Crystal	Space group	Case	Method	Remark	Result	experiment
Ag₂TlPBr₆	R-3	-	GGA-PBEsol	-	Debye temperature derived from elastic moduli 126.3 K	-
CaC2-type YC₂	-	-	LDA+SOC	-	near-Fermi-level density of states (DOS, window half-width ≈ 0.2 eV) 0.264 states/eV per atom; average electron speed at the Fermi level 9.130 10⁵ m/s	-
In₃Si₂Bi₂	C2/m	-	GGA-PBEsol	-	Debye temperature derived from elastic moduli 131.8 K	-
Li₄Sr₃SnPbN₆	Cm	-	DFT-LDA	-	theoretical Eg^dir 0.942 eV	-
Mg2Sb2S4BrCl	Cm	-	DFT-LDA	-	volume per atom 21.4 Å^3/atom	-
GaSiO3	P-31m	+1.5% shear strain between [0001] and [11-20]	HSE06+BSE	-	refractive index at 589 nm including excitonic effects 1.938	-
ScNi₂Ge₂	I4/mmm	using the ScNi₂Si₂ cell parameters	SevenNet-0 (machine-learned potential)	without LO-TO splitting	highest phonon wavenumber at q = 0 (without LO–TO splitting) 299 cm^-1	-
In₂GaAlO₆	P-6m2	-	r²SCAN	-	minimum optical phonon frequency ω_min at the Γ point (imaginary modes negative) 91.26 cm^-1; orientation-averaged phonon thermal conductivity at room temperature 23.82 W m-1 K-1; phonon thermal conductivity κph in the plane normal to c at room temperature 25.59 W m-1 K-1; c-axis κ_lat at room temperature 20.29 W m-1 K-1; mean κ_lat of the monoisotopic crystal at room temperature 23.91 W m-1 K-1	-
SrAg₂Se₂	P-3m1	-	MS1	-	harmonic mean of the directional hole effective masses 0.283 m₀	-
WMoS₃Se	P3m1	under uniaxial strain of +3.6% in the [0001] direction	MGGAC	-	theoretical band gap 0.79 eV	-
AuInI₄	I-4	-	MACE-MPA-0 (machine-learned potential)	-	GH 1.10 GPa; VRH-averaged elastic modulus E 2.91 GPa; elastic modulus C11 4.67 GPa; elastic modulus C12 0.60 GPa; elastic modulus C13 4.52 GPa; elastic modulus C33 9.41 GPa	-
LaYTa₂O₈	C2	-	r²SCAN	without LO-TO splitting	highest phonon wavenumber at q = 0 (without LO–TO splitting) 813 cm^-1	-
GaGeP	P3m1	-	r²SCAN	-	theoretical density 4.539 g/cc; avg. NN distance rNN 2.368 Å; a 3.908 Å; cell parameter along the c axis 9.586 Å; average Ga-site bond length (4 nearest neighbors) 2.393 Å	-
CaLa₂Zn₃	P4/mmm	-	PET-MAD-S 1.6 (machine-learned potential)	-	minimum optical phonon frequency ω_min at the Γ point (imaginary modes negative) 51.55 cm^-1	-
Ba₂LaNbO₆	C2/m	under uniaxial strain of +2% in the [100] direction	AM05	-	minimum optical phonon frequency ω_min at the Γ point (imaginary modes negative) 32.30 cm^-1	-
Ag3SnF7	Cm	at 8 GPa	OFR2	-	theoretical band gap 0.59 eV	-
Ba₄Bi₂O	I4mm	using the Sr₄Bi₂O cell parameters	HSE	-	theoretical band gap 0.73 eV	-
Ag2ZnPbSe4	I-42m	at 3 GPa	HSE	-	volume per atom 25.9 Å^3/atom	-
Zr₂TaSi₆	C222	-	vdW-DF2	-	volume per atom 17.0 Å^3/atom	-
orthorhombic LaYO3	Pnma	-	r²SCAN	-	a 6.089 Å; b 8.527 Å; cell parameter along the c axis 5.884 Å; theoretical density 5.996 g/cc; avg. NN distance rNN 2.277 Å; min. NN distance for Y 2.241 Å	a = 5.89, b = 6.086, c = 8.511 Å (orthorhombic perovskite, Pbnm setting, on the paper's own axes)
KLaSSe	R3m	-	N12	-	theoretical band gap 2.58 eV	-
CsKRb₂Mg₄P₄	I4mm	-	RS-DDH	-	theoretical band gap 2.59 eV	-
CdHgSe₂	P4/mmm	-	HSE03	-	volume per atom 23.3 Å^3/atom	-
CsHgInCl₆	P312	-	GGA-PBEsol	-	GH 4.97 GPa; VRH-averaged elastic modulus E 13.50 GPa; elastic modulus C11 28.62 GPa; elastic modulus C12 17.23 GPa; elastic modulus C13 10.93 GPa	-
Hg₂SeTe	R3m	-	GGA-PBEsol	-	volume per atom 31.6 Å^3/atom	-
InPd₂Cu	Fm-3m	-	MS0	-	near-Fermi-level density of states (DOS, window half-width ≈ 0.2 eV) 0.405 states/eV per atom; average electron speed at the Fermi level 8.037 10⁵ m/s	-
Zr₄AlGe	I422	-	r²SCAN	-	near-Fermi-level density of states (DOS, window half-width ≈ 0.2 eV) 0.689 states/eV per atom	-
Ca₂SnGeSe₄	P2/m	under biaxial strain of -0.75% in the (001) plane	r²SCAN	doubtful	average high-frequency dielectric constant 9.142; orientationally averaged refractive index in the long-wavelength limit 3.024	-
AlPdGa	P-6m2	-	PET-OMat-S (machine-learned potential)	-	volume per atom 15.9 Å^3/atom	-
CrWCl₂F₄	C2/m	-	HSE	-	magnetization M 0.25 Bohr magnetons per atom	-
MnAu₂	I4/mmm	-	OFR2	-	theoretical band gap 0.00 eV	-
K₂HgSnTe₄	I-42m	-	HSE06@PBE	-	theoretical Eg^dir 1.299 eV	-